HgSbSe2 (R-3m) by GGA-PBEsol → elastic modulus C44 -6.17 GPa
Pt2CuAl (I-4m2) by EAM (force field) → elastic modulus C44 82.93 GPa, Hill-averaged Poisson ratio 0.368, longitudinal sound velocity v_l (polycrystalline) 4.499 km s⁻¹, v_t (polycrystal) 2.058 km s⁻¹, elastic-constant Debye temperature T_D 286.7 K
Nb3Ta3Al2 (R32) by PET-OMAD-S (machine-learned potential) → elastic modulus C44 70.99 GPa, Hill-averaged Poisson ratio 0.336, longitudinal sound velocity v_l (polycrystalline) 4.639 km s⁻¹, v_t (polycrystal) 2.304 km s⁻¹, elastic-constant Debye temperature T_D 299.1 K
Zn4S3Te (P3m1) by Stillinger-Weber (force field) → elastic modulus C44 25.76 GPa, Hill-averaged Poisson ratio 0.349, longitudinal sound velocity v_l (polycrystalline) 5.840 km s⁻¹, v_t (polycrystal) 2.809 km s⁻¹, elastic-constant Debye temperature T_D 334.6 K
LiLaSn2O6 (P4/mmm) by MACE-MPA-0 (machine-learned potential) → elastic modulus C44 57.26 GPa, Hill-averaged Poisson ratio 0.294, longitudinal sound velocity v_l (polycrystalline) 6.475 km s⁻¹, v_t (polycrystal) 3.499 km s⁻¹, elastic-constant Debye temperature T_D 488.6 K
HfPtSi (F-43m) by optB88-vdW → elastic modulus C44 77.60 GPa, Hill-averaged Poisson ratio 0.328, longitudinal sound velocity v_l (polycrystalline) 4.576 km s⁻¹, v_t (polycrystal) 2.314 km s⁻¹, elastic-constant Debye temperature T_D 289.7 K
Sr3Ru2O5Br2 (I4/mmm) by MACE-MPA-0 (machine-learned potential) → elastic modulus C44 15.91 GPa, Hill-averaged Poisson ratio 0.332, longitudinal sound velocity v_l (polycrystalline) 4.181 km s⁻¹, v_t (polycrystal) 2.096 km s⁻¹, elastic-constant Debye temperature T_D 268.7 K
Cd2ZnS2Se (P3m1) by PET-OMat-S (machine-learned potential) → elastic modulus C44 17.61 GPa
Fe2CoNi (P4/mmm) by MEAM (force field) → elastic modulus C44 127.7 GPa, Hill-averaged Poisson ratio 0.367
LaGaSc2O6 (R3) by MACE-MPA-0+D3(BJ) (machine-learned potential) → elastic modulus C44 63.32 GPa, Hill-averaged Poisson ratio 0.313, longitudinal sound velocity v_l (polycrystalline) 6.717 km s⁻¹, v_t (polycrystal) 3.502 km s⁻¹, elastic-constant Debye temperature T_D 508.7 K
In2AlAs3 (I-4m2) by GGA-PBE → elastic modulus C44 37.75 GPa, Hill-averaged Poisson ratio 0.271, empirically predicted hardness H_V 4.406 GPa, longitudinal sound velocity v_l (polycrystalline) 4.370 km s⁻¹, v_t (polycrystal) 2.450 km s⁻¹, elastic-constant Debye temperature T_D 269.3 K
Hf2SnSiO8 (I-4m2) by SevenNet-l3i5+D3(BJ) (machine-learned potential) → elastic modulus C44 47.26 GPa, Hill-averaged Poisson ratio 0.347, longitudinal sound velocity v_l (polycrystalline) 6.357 km s⁻¹, v_t (polycrystal) 3.076 km s⁻¹, elastic-constant Debye temperature T_D 449.2 K
NbAs (I4_1md) by r²SCAN (remark: doubtful) → elastic modulus C44 80.48 GPa, Hill-averaged Poisson ratio 0.274, longitudinal sound velocity v_l (polycrystalline) 6.090 km s⁻¹, v_t (polycrystal) 3.400 km s⁻¹, elastic-constant Debye temperature T_D 433.3 K; vs expt.: Debye temperature = 450 K (Weyl semimetal phase, single crystal, calorimetric, thermal relaxation calorimetry)
La2PbSnO6 (R-3) by MACE-MPA-0+D3(BJ) (machine-learned potential) → elastic modulus C44 31.75 GPa, Hill-averaged Poisson ratio 0.309, longitudinal sound velocity v_l (polycrystalline) 4.295 km s⁻¹, v_t (polycrystal) 2.260 km s⁻¹, elastic-constant Debye temperature T_D 297.2 K
W (Im-3m) by AM05 → elastic modulus C44 154.6 GPa, Hill-averaged Poisson ratio 0.293, longitudinal sound velocity v_l (polycrystalline) 5.323 km s⁻¹, v_t (polycrystal) 2.878 km s⁻¹, elastic-constant Debye temperature T_D 382.1 K; vs expt.: C44 = 151 GPa (bcc, single crystal, 298 K), Poisson's ratio = 0.28 (polycrystal, 295 K), longitudinal speed of sound = 5.2 km/s (isotropic material), transverse speed of sound = 2879 m/s (bcc, polycrystal), Debye temperature = 310 K (bcc, mean value)
CuAu-I ordered InGaAs2 (P-4m2) by GGA-PBE (remark: doubtful) → elastic modulus C44 39.23 GPa, Hill-averaged Poisson ratio 0.271, empirically predicted hardness H_V 4.371 GPa, longitudinal sound velocity v_l (polycrystalline) 4.207 km s⁻¹, v_t (polycrystal) 2.357 km s⁻¹, elastic-constant Debye temperature T_D 261.5 K
GaB3As2Sb2 (P3m1) by SevenNet-0 (machine-learned potential) → elastic modulus C44 24.56 GPa
Zn3Ga2O6 (R3m) by MACE-MPA-0 (machine-learned potential) → elastic modulus C44 48.66 GPa
MgZnGe2O6 (R3) by MACE-MPA-0 (machine-learned potential) → elastic modulus C44 48.76 GPa, Hill-averaged Poisson ratio 0.302, longitudinal sound velocity v_l (polycrystalline) 6.898 km s⁻¹, v_t (polycrystal) 3.676 km s⁻¹, elastic-constant Debye temperature T_D 563.7 K
In2GaN3 (P3m1) by MACE-MPA-0 (machine-learned potential) → elastic modulus C44 45.81 GPa, Hill-averaged Poisson ratio 0.303, empirically predicted hardness H_V 8.220 GPa, longitudinal sound velocity v_l (polycrystalline) 5.473 km s⁻¹, v_t (polycrystal) 2.908 km s⁻¹, elastic-constant Debye temperature T_D 395.2 K
SnSi5C4Ge2 (R3) by MACE-MPA-0 (machine-learned potential) → elastic modulus C44 44.04 GPa, Hill-averaged Poisson ratio 0.326, empirically predicted hardness H_V 7.479 GPa, longitudinal sound velocity v_l (polycrystalline) 6.694 km s⁻¹, v_t (polycrystal) 3.404 km s⁻¹, elastic-constant Debye temperature T_D 464.2 K
BaSr2Mn3O9 (P-3m1) by PET-OMat-S (machine-learned potential) (remark: not the ground state) → elastic modulus C44 74.62 GPa, Hill-averaged Poisson ratio 0.210, longitudinal sound velocity v_l (polycrystalline) 6.254 km s⁻¹, v_t (polycrystal) 3.788 km s⁻¹, elastic-constant Debye temperature T_D 543.0 K
InSe (I4/mcm) by GGA-PBEsol → elastic modulus C44 11.50 GPa, Hill-averaged Poisson ratio 0.284, longitudinal sound velocity v_l (polycrystalline) 2.834 km s⁻¹, v_t (polycrystal) 1.556 km s⁻¹, elastic-constant Debye temperature T_D 173.3 K; vs expt.: InSe (hexagonal): Debye temperature = 190 K
Al7P4As3 (R3m) by GFN1-xTB (tight binding) → elastic modulus C44 29.49 GPa, Hill-averaged Poisson ratio 0.288, empirically predicted hardness H_V 5.127 GPa, longitudinal sound velocity v_l (polycrystalline) 6.195 km s⁻¹, v_t (polycrystal) 3.380 km s⁻¹, elastic-constant Debye temperature T_D 403.9 K
Mg4Sb2O9 (P-3c1) by PET-MAD-S 1.6 (machine-learned potential) → elastic modulus C44 89.29 GPa, Hill-averaged Poisson ratio 0.248, longitudinal sound velocity v_l (polycrystalline) 7.465 km s⁻¹, v_t (polycrystal) 4.321 km s⁻¹, elastic-constant Debye temperature T_D 646.0 K
Hf4VN3 (P6_3/mmc) by PET-OMat-S (machine-learned potential) → elastic modulus C44 77.02 GPa, Hill-averaged Poisson ratio 0.298, longitudinal sound velocity v_l (polycrystalline) 4.810 km s⁻¹, v_t (polycrystal) 2.581 km s⁻¹, elastic-constant Debye temperature T_D 359.4 K
CaAl2TiO6 (P4/mmm) by MACE-MPA-0 (machine-learned potential) → elastic modulus C44 104.5 GPa, Hill-averaged Poisson ratio 0.245, longitudinal sound velocity v_l (polycrystalline) 9.187 km s⁻¹, v_t (polycrystal) 5.335 km s⁻¹, elastic-constant Debye temperature T_D 823.9 K
Li2IrZn (F-43m) by GGA-PBEsol → elastic modulus C44 71.02 GPa, Hill-averaged Poisson ratio 0.336
L12 YPd3 (Pm-3m) by r²SCAN → elastic modulus C44 72.78 GPa, Hill-averaged Poisson ratio 0.313, longitudinal sound velocity v_l (polycrystalline) 4.708 km s⁻¹, v_t (polycrystal) 2.456 km s⁻¹, elastic-constant Debye temperature T_D 316.8 K; vs expt.: Debye temperature = 312 K (polycrystal, calorimetric, low-temperature specific heat)
PdNiGeSi (P4mm) by PET-OMat-S (machine-learned potential) → elastic modulus C44 65.97 GPa, Hill-averaged Poisson ratio 0.359
BaCrSb2 (I4/mmm) by PET-OMat-S (machine-learned potential) (remark: not the ground state) → elastic modulus C44 22.48 GPa, Hill-averaged Poisson ratio 0.272, longitudinal sound velocity v_l (polycrystalline) 3.214 km s⁻¹, v_t (polycrystal) 1.798 km s⁻¹, elastic-constant Debye temperature T_D 189.4 K
Sc6GaC2Bi (P4/mmm) by PET-MAD-S 1.6 (machine-learned potential) → elastic modulus C44 64.36 GPa